{"compound": "rhombohedral Ba3SiSe4O", "space_group": "R3m", "method": "MACE-MPA-0 (machine-learned potential)", "volume [Å³/atom]": 31.5}
{"compound": "Mn5Fe3N2", "space_group": "I4/mmm", "method": "PBEsol+DMFT", "largest persistent d-electron local moment in the paramagnet [μB]": 3.128, "maximum equal-time d-shell moment [μB]": 3.396}
{"compound": "tetragonal Ni2LaSi2", "space_group": "I4/mmm", "method": "HSE06", "density of states within about 0.2 eV of the Fermi energy [states/eV per atom]": 0.500}
{"compound": "ZrSn2S3Se3", "space_group": "P3m1", "system": "+0.75% uniaxial strain along [11-20]", "method": "r2SCAN+D3(BJ)-ATM", "volume [Å³/atom]": 24.8}
{"compound": "bct In", "method": "PET-OMat-S (machine-learned potential)", "volume [Å³/atom]": 27.5, "measured": "volume 26.02 Å³/atom (diffraction)"}
{"compound": "monoclinic SnCu2BeSe2S2", "space_group": "C2", "method": "PBEsol", "remark": "doubtful: the gap is so narrow that the bands may be inverted", "directionally averaged hole effective mass (harmonic mean) [m0]": 0.175}
{"compound": "monoclinic NbScO4", "space_group": "C2/m", "method": "HISS", "theoretical band gap E_g [eV]": 5.74, "measured": "NbScO4 (monoclinic wolframite-type, P2/c): band gap 4.8 eV (powder, UV-vis diffuse reflectance)"}
{"compound": "MoAu3", "space_group": "R-3m", "method": "PBEsol", "Debye temperature from elastic wave velocities [K]": 174.3}
{"compound": "tetragonal GaIn2PSb2", "space_group": "P-4m2", "method": "PBEsol", "bulk modulus [GPa]": 52}
{"compound": "InAlP2", "space_group": "P-4m2", "system": "+1% biaxial strain in the (001) plane", "method": "r2SCAN", "remark": "without LO-TO splitting", "top zone-centre optical mode [cm-1]": 408}
{"compound": "tetragonal Pd4TiMg3", "space_group": "P4/mmm", "method": "PET-OMat-S (machine-learned potential)", "volume [Å³/atom]": 16.2}
{"compound": "K2SeS", "space_group": "P63mc", "method": "DD-RSH-CAM", "theoretical band gap E_g [eV]": 3.62}
{"compound": "monoclinic Y3LaGePTe2", "space_group": "Pm", "method": "r2SCAN", "density of states within about 0.4 eV of the Fermi energy [states/eV per atom]": 0.285, "highest Γ-point phonon frequency of the simulation cell [cm-1]": 267.9, "La4GePTe2–Y4GePTe2 mixing energy (P2/m endmembers as reference) [meV/atom]": 6.904}
{"compound": "Ti2Ge5C7", "space_group": "R3m", "system": "+2.4% biaxial strain in the (0001) plane", "method": "r2SCAN0", "theoretical band gap E_g [eV]": 2.45}
{"compound": "hexagonal GaInNb4C2", "space_group": "P-6m2", "method": "r2SCAN", "density of states within about 0.2 eV of the Fermi energy [states/eV per atom]": 0.433}
{"compound": "tetragonal Ga2Te5", "space_group": "I4/m", "system": "+1.5% [100] uniaxial strain", "method": "PBEsol", "energy difference ΔE with respect to the unstrained lattice [meV/atom]": 0.730, "applied uniaxial stress (σ > 0 for tension) [GPa]": 0.657}